First-principles data

According to DFT-r2SCAN, ordered Ta0.5Nb0.5 in Fd-3m has a density of states within about 0.2 eV of the Fermi level of 1.348 states/eV per atom and a mean Fermi velocity of 5.631 10⁵ m/s.
At the DFT (LDA) level, La2PdCuGe2 in P-6m2 (+2.4% uniaxial strain along [1-100]) shows a density of states within about 0.2 eV of the Fermi level of 0.656 states/eV per atom.
When Ni3Co (alloy, Fm-3m) is measured, the ordered moment is 1.9 μB (for Co, neutron diffuse scattering). At the r2SCAN+SOC level, L12-ordered Ni3Co shows a density of states within about 0.2 eV of the Fermi level of 1.413 states/eV per atom, a largest spin moment on one atom of 1.988 μB and a largest orbital moment on one atom, in size of 0.110 μB.
According to vdW-DF3-opt1, TaRu3Ge2 in P4/mmm (+1.6% [001] uniaxial strain) has a density of states within about 0.2 eV of the Fermi level of 0.608 states/eV per atom.
According to DFT-HSE06, KSr3Zn2 in P4mm has a density of states within about 0.2 eV of the Fermi level of 0.841 states/eV per atom.
According to DFT-r2SCAN, Ca2Rh2Zn in Immm has a density of states within about 0.2 eV of the Fermi level of 0.504 states/eV per atom.
According to HISS, LaAg2Al2 in I4/mmm has a density of states within about 0.2 eV of the Fermi level of 0.442 states/eV per atom.
At the DFT-r2SCAN level, Zr2Al3Ge in Pmm2 shows a density of states within about 0.2 eV of the Fermi level of 0.418 states/eV per atom.
According to OFR2, Pt2Au3 in R-3m (biaxially strained by -1% in the (0001) plane) has a density of states within about 0.2 eV of the Fermi level of 0.436 states/eV per atom, an energy relative to the unstrained cell of 3.062 meV/atom and a mean in-plane stress, positive in tension of -3.154 GPa.
At the optB86b-vdW level, Si3C in C2/m ((001)-plane biaxial strain: +1.5%, cell clamped out of plane) shows a density of states within about 0.2 eV of the Fermi level of 0.258 states/eV per atom.
According to DFT (LDA), PbGe5 in Imm2 has a density of states within about 0.2 eV of the Fermi level of 0.046 states/eV per atom, a shear modulus (Hill average) of 42.40 GPa, a Young's modulus (Hill average) of 103.5 GPa, a Poisson's ratio (Hill average) of 0.221, a longitudinal speed of sound in a polycrystal of 4.251 km/s and a transverse speed of sound in a polycrystal of 2.545 km/s.
At the r2SCAN+D3(BJ)-ATM+SOC level, Ag3Zn2Al in Cmmm shows a density of states within about 0.2 eV of the Fermi level of 0.192 states/eV per atom.
According to MS2, AlB2-type niobium diboride (biaxially strained by -0.8% in the (10-10) plane) has a density of states within about 0.2 eV of the Fermi level of 0.335 states/eV per atom, a mean Fermi velocity of 8.541 10⁵ m/s, an energy relative to the unstrained cell of 2.583 meV/atom and a mean in-plane stress, positive in tension of -5.427 GPa.
At the optB86b-vdW level, Pt7Cu in Fm-3m shows a density of states within about 0.2 eV of the Fermi level of 1.240 states/eV per atom.
At the AM05 level, TiNiCuAl in F-43m (P = 12 GPa) shows a density of states within about 0.2 eV of the Fermi level of 0.479 states/eV per atom and a mean Fermi velocity of 3.184 10⁵ m/s.
According to DFT (LDA), ordered Sn0.375Ge0.25Si0.375 in P3m1 (P = 1 GPa) has a density of states within about 0.2 eV of the Fermi level of 0.184 states/eV per atom.
At the DFT-HSE06 level, Pb3MgPtTe5 in R3m shows a density of states within about 0.2 eV of the Fermi level of 0.305 states/eV per atom.
According to DFT-r2SCAN, NbCoGa2 in P4/mmm has a density of states within about 0.2 eV of the Fermi level of 0.375 states/eV per atom, a mean Fermi velocity of 5.321 10⁵ m/s, a spin polarisation near the Fermi level of -2.29 % and a largest spin moment on one atom of 0.823 μB.
According to DFT (LDA), BaCrF6 in R-3m has a density of states within about 0.2 eV of the Fermi level of 0.878 states/eV per atom, a spin polarisation near the Fermi level of 100 % and a largest spin moment on one atom of 1.774 μB.
At the DFT-r2SCAN level, InMnP in P4/nmm (in the MgMnP lattice) shows a density of states within about 0.2 eV of the Fermi level of 0.571 states/eV per atom, a spin polarisation near the Fermi level of -18.09 % and a largest spin moment on one atom of 1.357 μB.
According to DFT-r2SCAN, BaPdP2 in Cmcm has a density of states within about 0.2 eV of the Fermi level of 0.335 states/eV per atom.
At the DFT (LDA) level, La2InCuSi2 in P-6m2 shows a density of states within about 0.2 eV of the Fermi level of 0.680 states/eV per atom.
According to DFT-r2SCAN, Pd7Zn in Fm-3m has a density of states within about 0.2 eV of the Fermi level of 1.351 states/eV per atom.
At the WC level, LaY2In in P4/mmm shows a density of states within about 0.2 eV of the Fermi level of 1.080 states/eV per atom and a mean Fermi velocity of 2.763 10⁵ m/s.